HgZnSeTe [#160] by PET-MAD-S 1.6 (machine-learned potential) -> stiffness matrix element C44 15.56 GPa, VRH Poisson's ratio 0.327, speed of sound (longitudinal, polycrystalline) 3.246 km/s, S-wave velocity of the polycrystalline material 1.645 km/s, ΘD (elastic) 178.7 K
4H-Ge [P63/mmc] by DFT (PBE) -> cell parameter a 4.068 Å, lattice parameter c 13.32 Å, density 5.052 g/cc, mean nearest-neighbour (NN) spacing 2.489 Å, minimum interatomic distance excluding H atoms 2.485 Å; vs measured: a = 3.99, c = 13.107 Å (4-layer polytype, powder X-ray diffraction refinement); Ge (diamond, Fd-3m): density = 5.32 g/cm³ (298 K)
ZrTe5 (zirconium pentatelluride), two-dimensional (2D) nanosheet by HSE06 hybrid DFT (remark: doubtful: the step to a band edge, which was taken from another method's bands, may not hold here) -> calculated energy gap 0.00 eV
rock-salt NaCl [Fm-3m], (110) surface, 4.0 Å film by DFT (PBE) -> surface energy σ 0.27 J/m^2; vs measured: NaCl (Fm-3m): surface energy = 0.3 J/m² (single crystal)
Cd3Hg3Se5Te [#156], neutral Se interstitial, 36-site supercell, all Δμ = 0 relative to the elemental phases by DFT (PBEsol) -> formation energy 1.11 eV
Ga3Al2N5 [I-4m2], Si substituting for Ga (site 2 of 2), 1 in 15 by SevenNet-0 (machine-learned potential) -> substitutional energy -1.45 eV
FePd (iron palladium) [#194] by r2SCAN meta-GGA -> DOS near EF (about ±0.4 eV) 0.857 states/eV per atom, DOS spin polarization near EF -69.13 %, highest spin moment of any atom 3.134 Bohr magnetons; vs measured: FePd (P4/mmm): ordered moment = 2.9 μB (for Fe, neutron diffraction)
Sn3GeAsS2Cl [#6] by rev-vdW-DF2 -> ΔHf -0.46 eV per atom
GaB2Al3N6 [#157] by DFT (PBEsol) -> CBM effective mass 0.44 m_e
YTh3P7Cl [#6], middle pair by DFT (PBEsol) -> DOS near EF (about ±0.4 eV) 0.153 states/eV per atom, pair binding energy (negative = bound) 0.452 eV
K2TiF6 [P-3m1], neutral F interstitial, 27-atom cell by r2SCAN meta-GGA -> total spin moment ms of the cell 1 Bohr magnetons, highest spin moment of any atom 0.393 Bohr magnetons
hafnium platinum sulfide (HfPtS4) [#10], two-dimensional (2D) nanosheet, 2 ML by PBE+D3(BJ) -> calculated lowest direct bandgap 1.200 eV
HfSSe, I substituting for S in a sheet, 14.3% I by HSE06 hybrid DFT -> calculated HOMO-LUMO energy gap ΔEHL 0.000 eV
InSbTe3 [#160], two-dimensional (2D) nanosheet, 1 monolayer by PBE+D3 (remark: doubtful) -> IP 4.82 eV
Cs2SiCl6 [#225] by SevenNet-l3i5 (machine-learned potential) -> V/N 32.3 Å³ per atom
Co-Ni-Al compound CoNiAl2 [#51], (100) surface plane, d_slab = 6.1 Å by BLYP (remark: doubtful: it includes the strain energy of another functional's geometry) -> surface energy σ 1.21 J/m^2
D023-ZrGa3, (100) surface plane, d_slab = 4.0 Å by PET-MAD-S 1.6 (machine-learned potential) -> surface energy σ 1.36 J/m^2
NbSSe [#187], Bi incorporated on the Nb sublattice (next to 6 S), site fraction 1/8 by PBE+D3(BJ) -> substitutional energy 4.03 eV
hafnium zirconium nitride (Hf3Zr2N5) [#166] by DFT (PBE) -> DOS near EF (about ±0.4 eV) 0.315 states/eV per atom
Mg3CdH2F6 [#12] by SevenNet-0 (machine-learned potential) -> K0 32 GPa
niobium tungsten molybdenum sulfide (NbWMoS6) [#8], two-dimensional (2D) nanosheet, 1 monolayer by PBE+D3(BJ) -> mean nearest-neighbour (NN) spacing 2.412 Å, geometric thickness (center to center of the outermost atoms) 3.140 Å, cell parameter a 3.223 Å, cell length b 16.74 Å
gallium aluminum indium nitride (Ga6AlInN8) [#8] by DFT-LDA -> CBM effective mass 0.17 m_e
A-gadolinium oxide, (0001) surface plane, d_slab = 17.5 Å by HSE06 hybrid DFT -> highest spin moment of any atom 6.847 Bohr magnetons
PtInSn [Pmmn], (010) surface, 4.5 Å film by DFT (PBEsol) -> mean nearest-neighbour (NN) spacing 2.700 Å, film thickness measured between the outermost atomic centers 2.589 Å, closest atom–atom distance 2.659 Å
cadmium zinc oxide (CdZnO2) [#8], neutral Zn interstitial, (10-10) biaxial strain ε = +3% (indexed on the ordered crystal's axes), 36 atoms per cell, elemental reference states by DFT-LDA (remark: doubtful: it includes the strain energy of another functional's geometry) -> formation energy -0.38 eV
In2GaAs2Sb [#156], (11-20) surface plane, d_slab = 6.5 Å by PBE+D4 (remark: doubtful: it includes the strain energy of another functional's geometry) -> surface energy σ 0.60 J/m^2
osmium tin oxide (Os3Sn15O14) [#8], neutral O vacancy (site 6 of 10), periodic cell with 32 atoms by r2SCAN meta-GGA -> average nearest-neighbor outward relaxation at the defect site -0.029 Å, greatest distance moved by any host atom 0.334 Å
BaSi2 (barium disilicide) [#141], (110) surface plane, d_slab = 8.3 Å by PET-MAD-S 1.6 (machine-learned potential) -> surface energy σ 0.61 J/m^2
Fe-Co-Pt compound FeCo2Pt [#47], neutral Co on the Pt site, 32-site supercell, all Δμ = 0 relative to the elemental phases by DFT (PBEsol) -> formation energy 0.40 eV
sodium rhenium oxide (Na5ReO6) [#12], Mg incorporated on the Na sublattice (site 1 of 3), with 20% magnesium by DFT (PBEsol) -> calculated maximum bandgap in the neighbourhood of the Fermi energy 2.502 eV, calculated HOMO-LUMO energy gap ΔEHL 0.000 eV
Zn6SSe5 [#156] by HSE06@PBE -> calculated maximum bandgap in the neighbourhood of the Fermi energy 2.467 eV, calculated HOMO-LUMO energy gap ΔEHL 2.467 eV
chromium titanium sulfide (Cr2TiS4) [#12], (001) surface plane, d_slab = 15.8 Å by r2SCAN+rVV10 -> net magnetization 0.87 μB/atom